C6H16Cl2N2 (P21/c): theory against experiment

Volume
- calculated, DFT (r2SCAN): 9.525 Å³/atom
- calculated, DFT (PBEsol): 9.366 Å³/atom
- calculated, MACE-MPA-0 (machine-learned potential): 10.49 Å³/atom
- calculated, r²SCAN+D3(BJ)-ATM: 9.233 Å³/atom
- calculated, r²SCAN+rVV10: 9.1 Å³/atom
- expt.: 9.42 Å³/atom (296 K, diffraction)
- expt.: 9.43 Å³/atom (293 K, diffraction)